{"compound": "rock salt barium sulphide", "space_group": "Fm3̄m, No. 225", "method": "GGA-PBE", "remark": "without LO-TO splitting", "highest-frequency Γ mode without LO–TO splitting [cm^-1]": 136, "experiment": "highest zone-centre phonon 150 cm⁻¹ (infrared reflection TO mode)"}
{"compound": "trigonal intermetallic AgNiAl₃", "space_group": "P3m1, No. 156", "method": "PET-OMat-S (machine-learned potential)", "remark": "without LO-TO splitting", "highest-frequency Γ mode without LO–TO splitting [cm^-1]": 353}
{"compound": "tetragonal YC2", "space_group": "I4/mmm", "system": "-2% uniaxial strain along [001]", "method": "GGA-PBE", "remark": "without LO-TO splitting", "highest-frequency Γ mode without LO–TO splitting [cm^-1]": 1679}
{"compound": "hexagonal lanthana", "space_group": "P3̄m1, No. 164", "system": "under 2 GPa", "method": "GGA-PBEsol", "remark": "without LO-TO splitting", "highest-frequency Γ mode without LO–TO splitting [cm^-1]": 445, "experiment": "La2O3 (P-3m1) at ambient pressure: highest zone-centre phonon 408 cm⁻¹ (single crystal, Raman spectroscopy)"}
{"compound": "B2 YZn", "space_group": "Pm-3m", "system": "-3% uniaxial strain along [001]", "method": "MACE-MPA-0 (machine-learned potential)", "remark": "without LO-TO splitting", "highest-frequency Γ mode without LO–TO splitting [cm^-1]": 134}
{"compound": "delafossite ScCuO₂", "space_group": "R3̄m, No. 166", "system": "(101̄0) in-plane biaxial strain of +2%", "method": "GGA-PBEsol", "remark": "without LO-TO splitting", "highest-frequency Γ mode without LO–TO splitting [cm^-1]": 656}
{"compound": "tetragonal intermetallic TiNbRu₂", "space_group": "P4/mmm, No. 123", "method": "SevenNet-l3i5 (machine-learned potential)", "remark": "without LO-TO splitting", "highest-frequency Γ mode without LO–TO splitting [cm^-1]": 240}
{"compound": "cubic carbon", "space_group": "Fd3̄m, No. 227", "system": "uniaxial strain ∥ [001]: +0.8%", "method": "MEAM (force field)", "remark": "without LO-TO splitting", "highest-frequency Γ mode without LO–TO splitting [cm^-1]": 744, "experiment": "unstrained C (diamond, Fd-3m): highest zone-centre phonon 1331 cm⁻¹ (Raman)"}
{"compound": "cubic lithium antimonide", "system": "uniaxial strain ∥ [111]: -1%", "method": "GGA-PBEsol", "remark": "without LO-TO splitting", "highest-frequency Γ mode without LO–TO splitting [cm^-1]": 357}
{"compound": "zinc blende aluminium phosphide", "space_group": "F4̄3m, No. 216", "system": "(110) in-plane biaxial strain of -1.6%", "method": "GFN1-xTB (tight binding)", "remark": "without LO-TO splitting", "highest-frequency Γ mode without LO–TO splitting [cm^-1]": 390, "experiment": "unstrained AlP (F-43m): zone-centre TO phonon 54.6 meV (300 K)"}
{"compound": "C15 LuRh₂", "method": "PET-OMAD-S (machine-learned potential)", "remark": "without LO-TO splitting", "highest-frequency Γ mode without LO–TO splitting [cm^-1]": 286}
{"compound": "YGaN2", "space_group": "P-4m2", "method": "optB88-vdW", "remark": "without LO-TO splitting", "highest-frequency Γ mode without LO–TO splitting [cm^-1]": 601}
{"compound": "B2 RuAl", "space_group": "Pm-3m", "system": "+1.6% biaxial strain in the (001) plane", "method": "SevenNet-0 (machine-learned potential)", "remark": "without LO-TO splitting", "highest-frequency Γ mode without LO–TO splitting [cm^-1]": 174}
{"compound": "hexagonal ruthenium vanadium nitride RuVN₂", "space_group": "P6̄m2, No. 187", "method": "GGA-PBE", "remark": "without LO-TO splitting", "highest-frequency Γ mode without LO–TO splitting [cm^-1]": 605}
{"compound": "orthorhombic tungsten vanadium carbide WVC₂", "space_group": "Pmm2, No. 25", "method": "GGA-PBEsol", "remark": "without LO-TO splitting", "highest-frequency Γ mode without LO–TO splitting [cm^-1]": 651}
{"compound": "trigonal In₂NP", "space_group": "P3m1, No. 156", "method": "GGA-PBEsol", "remark": "without LO-TO splitting", "highest-frequency Γ mode without LO–TO splitting [cm^-1]": 486}